Computed values

K₂SiBr₆ [I4/m] by PET-OMat-S+D3(BJ) (machine-learned potential) → bulk modulus 16 GPa
Ba₅Bi₂OTe [P4/mmm] by SevenNet-0+D3(BJ) (machine-learned potential) → lowest optical phonon at the zone centre (negative if imaginary) -121.3 cm⁻¹
Pu₂Rh₂In [P4/mbm] by PBEsol+SOC → magnetic moment 1.7 μB/atom
LaNi₄In [Cmmm] by DFT-LDA → density of states within about 0.2 eV of the Fermi level 0.636 states/eV per atom
CdHgZn₂Te₄ [Cm], -1% biaxial strain parallel to (001) by r2SCAN meta-GGA → energy relative to the unstrained cell 1.429 meV/atom, mean in-plane stress, positive in tension -0.666 GPa
Ir₂Co₇Ni [P3m1], at 10 GPa by GGA-PBEsol → volume 11 Å³/atom
Na₂SnBrI₃ [I4mm], at 1.5 GPa by GGA-PBEsol → hole mass (harmonic mean over directions) 0.080 m_e
In₄GaSb₂As₃ [Cm], -0.5% biaxial strain parallel to (100) by GGA-PBEsol → theoretical band gap 0.0 eV
Nb₃SnS₅Se₃ [P3m1], at 0.5 GPa by vdW-DF2 → theoretical band gap 0.0 eV
Sr₂CaNbO₆ [C2/m] by vdW-DF3-opt1 → theoretical band gap 0.0 eV
SbGaSe₂Te [Cm] by rev-vdW-DF2 → theoretical smallest direct gap 0.479 eV
Mn3Pt7 [C2/m], spins ferromagnetic by BEEF-vdW → density of states within about 0.4 eV of the Fermi level 0.813 states/eV per atom, spin polarisation near the Fermi level 25.36 %, largest spin moment on one atom 3.861 μB
ilmenite-type zinc metastannate [R3̄] by TASK → electron effective mass 0.26 m_e
Ca2GeO4 [P21/c] by SCAN (remark: doubtful: it includes the strain energy of another functional's geometry) → formation energy -2.8 eV/atom
Ba₂AuN [Cmcm] by MS-B86bl → energy relative to the R-3m structure 0.65 meV/atom
Cd₂SnS₃ [C2/m], Immm atomic arrangement by DFT-LDA → density of states within about 0.4 eV of the Fermi level 0.130 states/eV per atom
CoI3 [C2/m], +0.8% uniaxial strain along [010] by rev-vdW-DF2 → energy relative to the unstrained cell 0.309 meV/atom, uniaxial stress, positive in tension 0.430 GPa
alpha-bismuth oxide, +1.5% biaxial strain parallel to (001) by r2SCAN meta-GGA → volume 17 Å³/atom [experimental value: unstrained Bi2O3 (P21/c): volume = 16.51 Å³/atom (diffraction)]
Mg₂CdZn₂O₅ [I4̄m2] by SevenNet-0 (machine-learned potential) (remark: without LO-TO splitting) → highest zone-center phonon 574 cm-1
Cs2NiBrCl5 [I4mm], -1.2% biaxial strain in the (001) plane by GGA-PBEsol (remark: doubtful) → electron effective mass 0.96 m_e
C₁₈H₁₆N₂O₄ [P1̄], at 1.5 GPa by r2SCAN+D3(BJ) (remark: doubtful) → electron effective mass 2.75 m_e
Bi₂SbGaS₆ [R3m] by PBEsol+D3(BJ) → theoretical band gap 0.6 eV
Ag₂WBr₆ [R3̄], -0.75% biaxial strain parallel to (0001) by r2SCAN+rVV10 → lattice constant a 6.853 Å, lattice constant c 17.55 Å, density 6.133 g/cm³, mean distance to the nearest neighbour 2.564 Å, shortest distance from Br to its first shell of neighbours 2.519 Å, strain normal to the (0001) plane 0.492 %
PbCdSn₂TeSe₃ [Pmmm] by DFT-LDA → theoretical band gap 0.0 eV
HgAl₂Te₄ [P4̄2m] by DFT-LDA → bulk modulus 38 GPa
FeWO₄Cl [Pmmn], AFM ↑↓↑↓ by r2SCAN+rVV10 → magnetic moment 0.0 μB/atom
Zn₂SbTi₃O₈ [R3̄m] by optB88-vdW → theoretical band gap 0.0 eV
NaS [Cmce] by r2SCAN meta-GGA → volume 23 Å³/atom [experimental value: NaS (R-3m): volume = 26.23 Å³/atom (diffraction)]
MgB2O4 [I4/m] by SevenNet-l3i5 (machine-learned potential) → formation energy -2.4 eV/atom
Al2S3 [Pna21] by r2SCAN meta-GGA → volume 18 Å³/atom
CaAgS2 [P4/mmm] by r2SCAN-L → formation energy -1.2 eV/atom
C12H8Br2AuN4 [P-1], at 10 GPa by HSE06+D3(BJ) (remark: doubtful: the average over energy may be far from the value at the Fermi level itself, and can even change the other way) → density of states within about 0.4 eV of the Fermi level 0.098 states/eV per atom